Computed values

Within GGA-PBEsol, a neutral As-site vacancy (V_As) (site 5 of 6) in rhombohedral Al7As6Sb (space group No. 160) (42-atom cell, chemical potentials of the pure elements) is found to have an E_form of 3.9 eV.
A substitutional Li impurity at the Na site (Li_Na) in double perovskite NaLa2RuO6 (1/4 substitution) was studied in r²SCAN (remark: not the ground state), where its cell parameter a equals 5.590 Å, its b equals 5.882 Å, its c-axis lattice parameter equals 9.706 Å, its average distance from the dopant site to its 6 nearest neighbors equals 2.203 Å and its change in cell volume per atom equals -1.644 %.
The (101) surface plane of tetragonal Y5Ru4Ni (space group No. 123) (film thickness 9.9 Å) was studied in GGA-PBEsol, where its work function equals 3.3 eV.
Within PET-MAD-S 1.6 (machine-learned potential), SnPb4HgSe6 (space group C2) is found to have a formation energy per atom of -0.5 eV/atom.
Within HISS+SOC, monoclinic ordered W0.4Mo0.6S2 (space group No. 8) is found to have a calculated E_g (direct) of 2.009 eV. In experiments on W0.4Mo0.6S2 (alloy, P63/mmc), the optical gap is 1.83 eV (film, 5.2 nm, A exciton peak in optical transmission).
A substitutional Rb impurity at the Cs site (Rb_Cs) in tetragonal Cs2AuH5 (space group No. 107) (1/8 substitution) was studied in r²SCAN, where its calculated largest spacing between adjacent energy levels near the Fermi level equals 1.707 eV and its calculated occupied-unoccupied gap equals 1.643 eV.
Within r²SCAN, the (100) surface plane of tetragonal TiMnSb (space group No. 129) (film thickness 8.1 Å) (remark: doubtful) is found to have an electronic density of states near the Fermi level (within about 0.2 eV) of 0.508 states/eV per atom, a spin polarization near the Fermi level of 14.30 % and a largest on-site spin moment of 2.532 Bohr magnetons.
Within r²SCAN, Zn substituting for V in MgVO3 (space group Cmcm) (25% Zn) is found to have a cell parameter a of 5.154 Å, a b of 10.06 Å, a c-axis lattice parameter of 5.063 Å, a mean distance between the dopant and the closest atom of 1.819 Å and a change in cell volume per atom of -6.139 %.
A substitutional Al impurity at the Pt site (Al_Pt) (next to 3 Pt and 3 Te) in mitrofanovite Pt3Te4 (space group No. 166) (1/12 substitution) was studied in r2SCAN+SOC (remark: doubtful: it includes the strain energy of another functional's geometry), where its energy of substitution equals 0.4 eV.
tetragonal Ta4RhSn (space group No. 97) was studied in r²SCAN, where its cell parameter a equals 6.445 Å, its c-axis lattice parameter equals 5.252 Å, its ρ equals 14.39 g cm⁻³, its mean nearest-neighbour distance equals 2.722 Å and its average distance from Sn to its 10 nearest neighbors equals 2.747 Å.
Within HSE, the (100) surface plane of tetragonal VNi (space group No. 129) (film thickness 8.8 Å) (remark: doubtful: it includes the strain energy of another functional's geometry) is found to have a surface energy per unit area of 2.9 J m-2.
Within GGA-PBEsol, the (100) surface plane of orthorhombic TiMn2Ga3 (space group No. 65) (film thickness 3.8 Å) (remark: doubtful) is found to have a magnetization M of 0.7 Bohr magnetons per atom.